First-principles data

Ga5PAsSb3 [R3m]; PBEsol; shear modulus (Hill average): 33.59 GPa; Young's modulus (Hill average): 84.56 GPa; elastic constant C11: 105.9 GPa; elastic constant C12: 38.02 GPa; elastic constant C13: 29.22 GPa; elastic constant C33: 121.4 GPa
Ni$_2$B [No. 140], under 8 GPa; PBEsol; volume: 8.3 Å³/atom; vs expt.: Ni2B (I4/mcm) at ambient pressure: volume 8.82 Å³/atom (diffraction)
MgYIr4 [F-43m]; mBEEF; calculated band gap: 0.00 eV
CaIrAu [Imma]; PET-OMAD-S (machine-learned potential); volume: 18.8 Å³/atom